{"formula": "CrNiF6", "sg": "R-3, #148", "xc": "HSE06", "theoretical minimum direct band gap [eV]": 2.781, "largest local magnetic moment (spin contribution) [μ_B]": 1.817}
{"formula": "cesium dibromoiodate(I) (CsIBr2)", "sg": "P63/mmc, #194", "xc": "HSE06", "theoretical minimum direct band gap [eV]": 3.102}
{"formula": "PbSnS2", "sg": "Amm2, #38", "case": "+2% biaxial strain in the (001) plane", "xc": "TASK", "remark": "doubtful: the k-points may have missed a band edge, or a crossing of bands", "theoretical minimum direct band gap [eV]": 2.006}
{"formula": "indium gallium zinc oxide (InGaZnO4)", "sg": "R3m, #160", "case": "+1.5% biaxial strain in the (10-10) plane, other dimensions held", "xc": "HSE06", "theoretical minimum direct band gap [eV]": 2.826, "elastic strain energy [meV/atom]": 6.133, "average in-plane stress (tensile positive) [GPa]": 5.619, "measured": "unstrained InGaZnO4 (R-3m): band gap 3.27 eV (powder, optical gap)"}
{"formula": "ZnSnBr6", "sg": "R-3, #148", "xc": "BLYP", "theoretical minimum direct band gap [eV]": 0.402}
{"formula": "Ba2SrIn2As4", "sg": "C2/m, #12", "case": "+1.6% biaxial strain in the (001) plane", "xc": "TASK", "theoretical minimum direct band gap [eV]": 0.764}
{"formula": "chalcopyrite ZnSnAs2", "sg": "I-42d", "case": "+1.6% uniaxial strain along [110]", "xc": "HSE06", "theoretical minimum direct band gap [eV]": 0.612, "elastic strain energy [meV/atom]": 1.807, "uniaxial stress (tension positive) [GPa]": 1.458, "measured": "unstrained ZnSnAs2 (I-42d): band gap 0.7 eV (polycrystal, thermal gap from Arrhenius slope of high-temperature conductivity)"}
{"formula": "CdZn2STe2", "sg": "C222, #21", "case": "-1% biaxial strain in the (001) plane", "xc": "HSE06", "theoretical minimum direct band gap [eV]": 0.799, "elastic strain energy [meV/atom]": 1.343, "average in-plane stress (tensile positive) [GPa]": -0.877}
{"formula": "CdGeI4", "sg": "C2/m, #12", "case": "at 2 GPa", "xc": "r2SCANh", "theoretical minimum direct band gap [eV]": 2.768}
{"formula": "Sc2Ge2S7", "sg": "C2/m, #12", "xc": "PBEsol", "theoretical minimum direct band gap [eV]": 0.913}
{"formula": "Sr4Zr3O10", "sg": "I4/mmm", "case": "+2% uniaxial strain along [110]", "xc": "revTPSS", "theoretical minimum direct band gap [eV]": 3.505}
{"formula": "C6H6Te6", "sg": "P21/c, #14", "xc": "r2SCANh", "theoretical minimum direct band gap [eV]": 2.620}